Calculated properties

| Compound | Space group | Case | Functional | Remark | Result | experiment |
|---|---|---|---|---|---|---|
| half-Heusler LuPtBi | - | (110) surface plane, thickness t = 11.8 Å | optB88-vdW | - | electronic density of states near the Fermi level (within about 0.2 eV) 0.210 states/eV per atom | - |
| xenotime yttrium phosphate | - | - | DFT (PBE) | doubtful: it includes the strain energy of another functional's geometry | formation energy per atom -3.02 eV/atom | - |
| face-centered cubic cobalt | - | ruthenium on a lattice site, doped with 6.25% ruthenium | LAK | - | electronic density of states near the Fermi level (within about 0.4 eV) 0.590 states/eV per atom; spin polarization near the Fermi level -59.64 %; net magnetic moment of the simulation cell (spin only) 30.12 μB; maximum local spin moment 1.991 μB | - |
| cubic Mg8SiGe3 | Pm-3m | - | PET-MAD-S 1.6 (machine-learned potential) | - | Hill-averaged shear modulus GH 46.80 GPa; isotropic Young's modulus in the Voigt–Reuss–Hill (VRH) scheme 109.8 GPa; maximum zone-centre vibrational frequency of the computational cell 342.6 cm^-1; mixing energy relative to Mg2Ge and Mg2Si in the Fm-3m structure -0.205 meV per atom; νH 0.173; vL (polycrystal) 6.447 km s⁻¹ | - |
| rhombohedral aluminum antimonide | R-3m | ultrathin sheet, 1-layer | DFT (LDA) | - | vacuum work function 4.43 eV | AlSb (zincblende, F-43m): work function 4.86 eV |
| La4ZrSi2O12 | R-3 | - | MACE-MPA-0 (machine-learned potential) | - | c44 47.14 GPa; maximum zone-centre vibrational frequency of the computational cell 751.1 cm^-1; νH 0.329; vL (polycrystal) 6.220 km s⁻¹; aggregate shear-wave velocity VS 3.142 km s⁻¹; ΘD (elastic) 457.9 K | - |
| monoclinic Sn2Ge2Se3Te | Pm | ultrathin sheet, 2-layer | PBE0@PBE | - | calculated electronic band gap 1.19 eV | - |
| tetragonal MgCdS2 | I-42d | neutral native sulfur interstitial, cell size N_atoms = 32 | HSE06@PBE | - | calculated widest DOS gap near the Fermi level EF 2.462 eV; calculated energy of the lowest unoccupied state relative to the highest occupied state 2.462 eV | - |
| WC-type niobium nitride | - | (11-20) surface plane, thickness t = 8.8 Å | SevenNet-0 (machine-learned potential) | - | specific surface energy 2.10 J/m^2 | - |
| cubic CsRbPtCl6 | F-43m | - | DFT (r2SCAN) | doubtful: it includes the strain energy of another functional's geometry | formation energy per atom -1.50 eV/atom | - |
| InAl3N4 | P3m1 | neutral In vacancy, 32-atom cell | HSE06+D4 | doubtful | calculated widest DOS gap near the Fermi level EF 0.789 eV; net magnetic moment of the simulation cell (spin only) 3 μB | - |
| alpha-aluminum sulfide | - | neutral vacancy on the aluminum sublattice (5-fold site), cell size N_atoms = 30 | DFT (r2SCAN) | - | net magnetic moment of the simulation cell (spin only) 1 μB; maximum local spin moment 0.326 μB | - |
| CrSBr | Pmmn | - | PW91+U | - | maximum local spin moment 2.990 μB | ordered moment 3.09 μB (orthorhombic FeOCl-type, for Cr, 1.8 K, neutron powder diffraction) |
| Mg4ZnO5 | C2/m | (100) surface, 4.3 Å film | DFT (PBEsol) | - | EA 3.84 eV | - |
| HfTiN2 | P-6m2 | - | DFT (PBEsol) | - | cell volume per atom 10.4 Å3/atom | - |
| L10 CoPt | - | (110) surface plane, thickness t = 9.5 Å | rVV10 | - | magnetic moment 1.15 μB per atom | - |
| Sr2MgH6 | - | thin (10-10)-oriented layer, thickness t ≈ 9 Å (ordered-cell indices), Cl substitution at the outermost H sites | DFT (PBEsol) | - | EA 1.86 eV | - |
| chalcopyrite copper gallium diselenide | - | substitutional chlorine impurity at the selenium site, doped with 6.25% chlorine | DFT (PBEsol) | - | unit cell dimension a 5.583 Å; c lattice constant 11.14 Å; doped-site bond distance d_avg, averaged over the 4 nearest neighbours 2.537 Å; relative variation of the volume per atom 1.099 % | - |
| tetragonal hafnium titanate | P-421m | - | SevenNet-0 (machine-learned potential) | - | formation energy per atom -3.30 eV/atom | HfTiO4 (orthorhombic alpha-PbO2 type, disordered, Pbcn): formation enthalpy -2034 kJ/mol (powder, 298 K, oxide-melt solution calorimetry with tabulated oxide enthalpies) |
| orthorhombic Cr2MoO9 | Cmmm | - | DFT (PBE) | doubtful | electronic density of states near the Fermi level (within about 0.4 eV) 0.339 states/eV per atom | - |
| monoclinic GeSi2N4 | P21/m | neutral vacancy on the nitrogen sublattice (site 3 of 4), cell size N_atoms = 28 | DFT (PBEsol) | doubtful | net magnetic moment of the simulation cell (spin only) 0.458 μB; maximum local spin moment 0.067 μB | - |
| trigonal lithium hexafluoroferrate | P-31m | substitutional oxygen impurity at the fluorine site, doped with 16.7% oxygen | SCAN | - | net magnetic moment of the simulation cell (spin only) 4 μB; maximum local spin moment 3.214 μB | - |
| trigonal In2Ga2STe3 | P3m1 | - | r2SCAN+D3(BJ) | - | calculated widest DOS gap near the Fermi level EF 0.660 eV; calculated energy of the lowest unoccupied state relative to the highest occupied state 0.660 eV | - |
| zinc-blende GeC | F-43m | - | GFN1-xTB (tight binding) | - | cell volume per atom 12.4 Å3/atom | - |
| rhombohedral cesium hexafluorobismuthate | R-3 | (11-20) surface plane, thickness t = 4.1 Å | DFT (PBE) | - | ionization energy 9.36 eV | - |
| orthorhombic TaNbAs2O10 | Pmc21 | - | HSE06@PBE | - | calculated electronic band gap 4.65 eV | - |
| cubic NbWCo4 | F-43m | neutral antisite tungsten on the cobalt sublattice, 24-atom cell, chemical potentials of the pure elements | DFT (PBEsol) | - | ΔEf 0.70 eV | - |
| SnPtS4 | P2/m | sheet, 2 layers | PBE+D3(BJ) | - | ionization energy 6.09 eV | - |
| GaSe | - | sheet | DFT (r2SCAN) | - | ionization energy 5.81 eV | - |
| monoclinic Al2TaNbO8 | P2 | - | PBE0@PBE | - | calculated electronic band gap 5.92 eV | - |
| rhombohedral SnSi4C3Ge2 | R3m | substitutional arsenic impurity at the germanium site (site 1 of 2), 1 in every 8 substituted | GFN1-xTB (tight binding) | - | electronic density of states near the Fermi level (within about 0.4 eV) 0.104 states/eV per atom | - |
| ReTe2 | Pa-3 | (110) surface, 4.6 Å film | DFT (PBEsol) | - | average nearest-neighbor distance 2.621 Å; separation of the film's two opposite outermost atomic planes 4.047 Å; minimum distance between any two atoms 2.578 Å | - |